r2SCAN meta-GGA gives TcPt4 (I4/m) a volume per atom of 15.1 Å3/atom. r²SCAN+rVV10 gives SiTe2 (I-43m, cubic) (spin-paired calculation) a volume per atom of 41.7 Å3/atom. r2SCAN meta-GGA predicts that BGe4Ni12Te7 (R3m, rhombohedral) has a volume per atom of 18.7 Å3/atom. r2SCAN meta-GGA gives AlCaFeO5Sr (P2_12_12_1, orthorhombic) a volume per atom of 12.6 Å3/atom. r2SCAN meta-GGA gives Sn3Ge5S12 (P21) a volume per atom of 26.6 Å3/atom. r2SCAN meta-GGA predicts that Mn2O5Si (Pnnm, orthorhombic) has a volume per atom of 12.0 Å3/atom. r2SCAN meta-GGA predicts that As6CdO24Ti4 (P2_1/c, monoclinic) has a volume per atom of 14.3 Å3/atom. r2SCAN meta-GGA predicts that Co2InTh2 (Cmmm, orthorhombic) has a volume per atom of 21.4 Å3/atom. r2SCAN meta-GGA gives GaSi3Zr2 (Amm2, orthorhombic) a volume per atom of 17.0 Å3/atom. r²SCAN+rVV10 predicts that F11Pb3Ta (Cmcm, orthorhombic) has a volume per atom of 13.0 Å3/atom. r2SCAN meta-GGA predicts that HgPtS2 (P21/c) has a volume per atom of 21.1 Å3/atom. optB86b-vdW predicts that BClS (P3m1, trigonal) has a volume per atom of 16.7 Å3/atom. r2SCAN meta-GGA gives MnO5Ti2 (Pbam, orthorhombic) a volume per atom of 11.1 Å3/atom. r2SCAN meta-GGA gives Nb5Si2N8 (P-6m2) a volume per atom of 11.2 Å3/atom. r2SCAN meta-GGA predicts that HLi4N (I4_1/a, tetragonal) has a volume per atom of 9.6 Å3/atom. In the lab, it shows a volume of 9.79 Å³/atom (293 K, diffraction). r2SCAN meta-GGA gives Na2W2O7 (P21/c) a volume per atom of 13.3 Å3/atom. Experimentally, Na2W2O7 (Cmce) has a volume of 14.36 Å³/atom (diffraction).